Simulation summary

AM05 run on hafnium monosulfide [P6₃/mmc, No. 194] finished: DOS near EF (about ±0.2 eV) = 0.283 states/eV per atom, mean Fermi velocity ⟨vF⟩ = 5.171 10⁵ m/s
WC+SOC run on Sr2RuGa [R3m], +0.75% biaxial strain in the (0001) plane finished: DOS near EF (about ±0.2 eV) = 0.831 states/eV per atom, mean Fermi velocity ⟨vF⟩ = 3.529 10⁵ m/s
DFT-LDA run on tantalum vanadium carbide (Ta₃VC₂) [Pm, No. 6] finished: DOS near EF (about ±0.2 eV) = 0.346 states/eV per atom
LAK run on TaIr2B4 [Immm], on the lattice of TaCo2B4 finished: DOS near EF (about ±0.2 eV) = 0.145 states/eV per atom
vdW-DF-C09 run on LaYRuPd [F-43m] finished: DOS near EF (about ±0.2 eV) = 0.602 states/eV per atom, mean Fermi velocity ⟨vF⟩ = 3.499 10⁵ m/s
HSE06 hybrid DFT run on Sr2MgZn [P4/mmm], +3.38% shear strain between [100] and [001] finished: DOS near EF (about ±0.2 eV) = 0.687 states/eV per atom, mean Fermi velocity ⟨vF⟩ = 4.263 10⁵ m/s, strain energy per atom = 2.616 meV atom⁻¹, shear stress = 0.732 GPa
DFT-LDA run on CaZr₂Ir₂ intermetallic [I4/mmm, No. 139], (001) plane strained biaxially by +3%, remaining dimensions unchanged finished: DOS near EF (about ±0.2 eV) = 0.796 states/eV per atom
GGA-PBEsol run on WCu₅Al₄ intermetallic [P4/mmm, No. 123] finished: DOS near EF (about ±0.2 eV) = 0.253 states/eV per atom
r2SCAN meta-GGA run on In₄GaAsSb₄ [R3m, No. 160], at 4.5 GPa finished: DOS near EF (about ±0.2 eV) = 0.025 states/eV per atom
OFR2 run on HfZrCO [P4/mmm, No. 123], constrained to the HfZrCN lattice finished: DOS near EF (about ±0.2 eV) = 0.357 states/eV per atom, mean Fermi velocity ⟨vF⟩ = 7.501 10⁵ m/s
vdW-DF-cx run on Y₃NiLi₂Al₃ intermetallic [P-62m, No. 189], constrained to the Y₃NiZn₂Al₃ lattice finished: DOS near EF (about ±0.2 eV) = 0.941 states/eV per atom
WC run on lanthanum manganese silicide (LaMn₂Si₂) [I4/mmm, No. 139] finished: DOS near EF (about ±0.2 eV) = 0.600 states/eV per atom, electron spin polarization in an energy window around EF = -3.10 %, maximum atom-resolved spin moment = 1.757 Bohr magnetons; vs measured: ordered moment 2.4 μB (for Mn, roughly, the total moment in a canted structure, at 2 K, by neutron diffraction)
GGA-PBEsol run on Y₃PSe₂ [P-3m1, No. 164], constrained to the Y₃PS₂ lattice finished: DOS near EF (about ±0.2 eV) = 0.367 states/eV per atom, Drude ħω_p (rms average over x, y and z) = 5.861 eV, ab-plane unscreened plasma frequency = 5.843 eV, ωp ∥ c = 5.897 eV, ⟨ρλ⟩ (orientational average) = 12.91 10⁻¹⁶ Ω m², ab-plane ρ × λ = 13.05 10⁻¹⁶ Ω m²
PBEsol+SOC run on cadmium copper oxide (CdCuO₂) [I-42d, No. 122] finished: DOS near EF (about ±0.2 eV) = 0.544 states/eV per atom, maximum atom-resolved spin moment = 0.533 Bohr magnetons, max. abs. orbital moment on a single atom = 0.077 Bohr magnetons
SCAN run on scandium nitride (Sc₃N₂) [R-3m, No. 166] finished: DOS near EF (about ±0.2 eV) = 0.568 states/eV per atom
HSE06 hybrid DFT run on vanadium chromium boride (VCrB₂) [Amm2, No. 38], at 10 GPa finished: DOS near EF (about ±0.2 eV) = 0.340 states/eV per atom, mean Fermi velocity ⟨vF⟩ = 5.084 10⁵ m/s
GGA-PBEsol run on tantalum ruthenium antimonide (TaRu₂Sb) [P4/mmm, No. 123] finished: DOS near EF (about ±0.2 eV) = 0.859 states/eV per atom, mean Fermi velocity ⟨vF⟩ = 3.791 10⁵ m/s, VRH shear modulus G = 61.13 GPa, aggregate Young's modulus Y (VRH) = 169.0 GPa, stiffness matrix element C11 = 310.9 GPa, stiffness matrix element C12 = 206.2 GPa
GGA-PBEsol run on L12 Ni₃Ge, uniaxial strain ε = +0.8% along [111] finished: DOS near EF (about ±0.2 eV) = 0.593 states/eV per atom, mean Fermi velocity ⟨vF⟩ = 1.444 10⁵ m/s, strain energy per atom = 0.670 meV atom⁻¹, stress along the uniaxial loading direction (positive for tension) = 2.415 GPa
DFT-LDA run on iron tetranitride [P-1, No. 2], under biaxial strain of -3% in the (001) plane finished: DOS near EF (about ±0.2 eV) = 0.347 states/eV per atom, electron spin polarization in an energy window around EF = -38.50 %, maximum atom-resolved spin moment = 0.157 Bohr magnetons
GGA-PBEsol run on In₂Ga₃N₃Bi₂ [R3m, No. 160] finished: DOS near EF (about ±0.2 eV) = 0.305 states/eV per atom
r2SCAN meta-GGA run on TiPd intermetallic [P2₁/m, No. 11] finished: DOS near EF (about ±0.2 eV) = 0.986 states/eV per atom, mean Fermi velocity ⟨vF⟩ = 3.100 10⁵ m/s
r2SCAN meta-GGA run on InTi₅ intermetallic [P-6m2, No. 187], at 10 GPa finished: DOS near EF (about ±0.2 eV) = 0.826 states/eV per atom
HSE06 hybrid DFT run on V2Re [P-3m1] finished: DOS near EF (about ±0.2 eV) = 0.513 states/eV per atom, mean Fermi velocity ⟨vF⟩ = 5.489 10⁵ m/s
DFT-LDA run on Hf₃TiIn intermetallic [Imm2, No. 44] finished: DOS near EF (about ±0.2 eV) = 1.152 states/eV per atom
DFT-LDA run on ScZr₂Al intermetallic [I-4m2, No. 119] finished: DOS near EF (about ±0.2 eV) = 0.717 states/eV per atom, mean Fermi velocity ⟨vF⟩ = 2.686 10⁵ m/s
r²SCAN+D3(BJ) run on lithium sulfide (LiS₈) [P-1, No. 2], at 3 GPa finished: DOS near EF (about ±0.2 eV) = 0.234 states/eV per atom
vdW-DF2 run on Y₂PdAg intermetallic [Fm-3m, No. 225] finished: DOS near EF (about ±0.2 eV) = 0.789 states/eV per atom, mean Fermi velocity ⟨vF⟩ = 4.915 10⁵ m/s
HSE06 hybrid DFT run on calcium ruthenium antimonide (CaRu₂Sb₂) [I4/mmm, No. 139] finished: DOS near EF (about ±0.2 eV) = 0.251 states/eV per atom, VRH shear modulus G = 48.60 GPa, aggregate Young's modulus Y (VRH) = 126.5 GPa, stiffness matrix element C11 = 189.0 GPa, stiffness matrix element C12 = 75.99 GPa, stiffness matrix element C13 = 66.55 GPa
r2SCAN meta-GGA run on titanium vanadium carbide (TiVC₂) [R3m, No. 160] finished: DOS near EF (about ±0.2 eV) = 0.584 states/eV per atom, mean Fermi velocity ⟨vF⟩ = 2.438 10⁵ m/s
HSE06 hybrid DFT run on face-centered tetragonal indium metal, uniaxial strain ε = +1% along [001] finished: DOS near EF (about ±0.2 eV) = 0.369 states/eV per atom, mean Fermi velocity ⟨vF⟩ = 17.64 10⁵ m/s
r²SCAN+D3(BJ)-ATM run on SrMgAg₅ intermetallic [I-4m2, No. 119] finished: DOS near EF (about ±0.2 eV) = 0.369 states/eV per atom
r²SCAN+SOC run on Mo₂Ru₂CN [Pm, No. 6] finished: DOS near EF (about ±0.2 eV) = 0.514 states/eV per atom